Calculated properties

With r2SCAN, we obtain for FePd$_{2}$Au intermetallic [No. 166] an atomic volume of 15.1 Å³ per atom.
With HISS, we obtain for Ca2Ir4InGe3 [P-4m2] (-2.4% uniaxial strain along [001]) an atomic volume of 18.4 Å³ per atom.
Calculations on Ti$_{2}$V$_{2}$CN$_{3}$ [No. 65] (uniaxial strain ε = +3.6% along [001]) with PET-OMat-S (machine-learned potential) yield an atomic volume of 9.5 Å³ per atom.
Calculations on Cd$_{5}$Zn$_{2}$Se$_{3}$Te$_{4}$ [No. 160] with Stillinger-Weber (force field) yield an atomic volume of 29.6 Å³ per atom.
With SevenNet-0 (machine-learned potential), we obtain for KNaTa$_{2}$O$_{6}$ (potassium sodium tantalum oxide) [No. 38] an atomic volume of 12.9 Å³ per atom.
With rev-vdW-DF2, we obtain for BaHfP$_{2}$ (barium hafnium phosphide) [No. 166] an atomic volume of 24.6 Å³ per atom.
Experiment gives La2CuO4 (Cmce) a volume of 13.63 Å³/atom (diffraction). With r2SCAN-L, we obtain for T′-La$_{2}$CuO$_{4}$ [No. 139] an atomic volume of 14.4 Å³ per atom.
With PBEsol, we obtain for BeGa$_{2}$Te$_{4}$ (beryllium gallium telluride) [No. 82] ((001)-plane biaxial strain: -1%) an atomic volume of 27.5 Å³ per atom.
Calculations on Ni4BGe [P4/mmm] with LDA yield an atomic volume of 10.8 Å³ per atom.
Calculations on FeCo$_{3}$Ni$_{4}$ intermetallic [No. 71] ((100)-plane biaxial strain: -0.8%) with MACE-MPA-0 (machine-learned potential) yield an atomic volume of 11.0 Å³ per atom.
Calculations on Hf2Pt2Co2ZnGa [P-4m2] (+0.75% uniaxial strain along [110]) with PBEsol yield an atomic volume of 14.7 Å³ per atom.
In experiments on C18H10Cl2 (P-1) at ambient pressure, the volume is 10.80 Å³/atom (293 K, diffraction). With r2SCAN+D3(BJ), we obtain for C$_{18}$H$_{10}$Cl$_{2}$ [No. 2] (3 GPa) an atomic volume of 9.0 Å³ per atom.
Calculations on Sr$_{2}$SiPtO$_{6}$ [No. 87] with N12 yield an atomic volume of 10.9 Å³ per atom.
With PET-OMat-S (machine-learned potential), we obtain for Ni$_{8}$GaGe$_{2}$ (nickel gallium germanide) [No. 71] an atomic volume of 11.9 Å³ per atom.
With r2SCAN, we obtain for FeCoGa intermetallic [No. 107] (remark: doubtful) an atomic volume of 12.2 Å³ per atom.
Measurements on unstrained C26H12Br4GaS14 (P21/m) find a volume of 16.26 Å³/atom (298 K, diffraction). Calculations on C$_{26}$H$_{12}$Br$_{4}$GaS$_{14}$ [No. 11] ((001)-plane biaxial strain: -1.6%) with r2SCAN+D3(BJ) yield an atomic volume of 15.6 Å³ per atom.
Calculations on Mo6RhPd [Pm-3] with r2SCAN yield an atomic volume of 15.3 Å³ per atom.
Calculations on LiClF$_{6}$ [No. 148] with PET-MAD-S 1.6+D3(BJ) (machine-learned potential) yield an atomic volume of 12.8 Å³ per atom.
With PBEsol, we obtain for Be$_{2}$SnGePAs$_{3}$ [No. 1] (1 GPa) an atomic volume of 20.0 Å³ per atom.
With r2SCAN, we obtain for BaMg$_{2}$Pd intermetallic [No. 63] an atomic volume of 27.3 Å³ per atom.
Calculations on Nb2MoReSe8 [P3m1] (-2% biaxial strain in the (0001) plane) with SCAN+rVV10 yield an atomic volume of 20.7 Å³ per atom.
Calculations on Ag₂WBr₆ [R3̄, No. 148] with r2SCAN+rVV10 yield an atomic volume of 26.7 Å³ per atom.
Measurements on unstrained Ca2SnO4 (Pbam) find a volume of 13.02 Å³/atom (diffraction). With HSE06, we obtain for Ca$_{2}$SnO$_{4}$ (calcium tin oxide) [No. 55] ((100)-plane biaxial strain: +3%) an atomic volume of 13.6 Å³ per atom.
Calculations on Cu$_{3}$AgO$_{4}$ (copper silver oxide) [No. 69] with MACE-MPA-0 (machine-learned potential) yield an atomic volume of 12.1 Å³ per atom.
Calculations on Pb$_{2}$MnMoO$_{6}$ (lead manganese molybdenum oxide) [No. 87] with PBEsol yield an atomic volume of 12.3 Å³ per atom.
With MACE-MPA-0 (machine-learned potential), we obtain for Ti$_{3}$MoCo$_{2}$Si$_{2}$Ge [No. 6] an atomic volume of 13.9 Å³ per atom.
Calculations on ScPd$_{2}$Sb (scandium palladium antimonide) [No. 225] with PET-OMat-S (machine-learned potential) yield an atomic volume of 18.1 Å³ per atom.
Calculations on PtGe$_{6}$S$_{2}$Se$_{5}$ [No. 12] with PBEsol yield an atomic volume of 20.7 Å³ per atom.
Calculations on HfPtO$_{4}$ (hafnium platinum oxide) [No. 12] with r2SCAN+D3(BJ) yield an atomic volume of 12.0 Å³ per atom.
With EAM (force field), we obtain for AuPd3 [Cmmm] (at 4.5 GPa) an atomic volume of 14.9 Å³ per atom.
Calculations on NbAuIn intermetallic [No. 194] with HISS yield an atomic volume of 18.5 Å³ per atom.
Calculations on TaRh intermetallic [No. 221] with PET-OMat-S (machine-learned potential) yield an atomic volume of 16.3 Å³ per atom.